Ba2CuPtO6 [P-3m1] by r2SCAN+U => mean net atomic charge of Ba from Bader analysis 1.65 e, mean net atomic charge of Cu from Bader analysis 1.30 e, mean net atomic charge of Pt from Bader analysis 1.64 e, mean net atomic charge of O from Bader analysis -1.04 e
Ti2IrPd [P4/mmm] by DFT (r2SCAN) => position of the reflectivity dip 470 nm, dip reflectivity R_dip 49 %
Bi4Te3S3 [R3m] by hybrid DFT (HSE06) => computed energy band gap 0.7 eV; vs experiment: Bi2Te1.5S1.5 (alloy, R-3m): band gap = 0.2 eV (ARPES at 10-80 K)
MnCuRbCl₅ [C2/c, #15] by r2SCAN+U+rVV10 shifted to the HSE06 gap => refractive index at 589 nm at 50° to the c axis 0.94, refractive index at 589 nm in a direction 30° from the a axis 1.58, b-axis refractive index at 589 nm 2.22
Mg6Ga5Sn [Immm] by DFT (r2SCAN) => n(Sn 5p) per atom summed over filled states 3.3, tin 5p band centre (filled states only, Fermi level at zero) -3.28 eV
IrFe [Pm3̄m, #221] by r2SCAN with spin–orbit coupling => m_orb(Fe) for M ∥ [1 0 1̄] 0.079 μ_B, m_orb(Fe) for M ∥ [101] 0.079 μ_B
GaAgFr₂F₆ [Fm3̄m, #225] by DFT (r2SCAN) => n(F 2p) per atom summed over filled states 5.7, occupied F 2p band center relative to the valence band maximum -2.69 eV
Ag₂Te₂Se [P1̄, #2] by r2SCAN+rVV10 (remark: metallic, and in good metals electrons carry most of the heat) => bulk/shear modulus ratio 2.55, longitudinal wave velocity 2.71 km/s, transverse elastic wave velocity vt 1.38 km/s, average sound velocity 1.54 km/s, TD 155 K, minimum lattice thermal conductivity 0.35 W m-1 K-1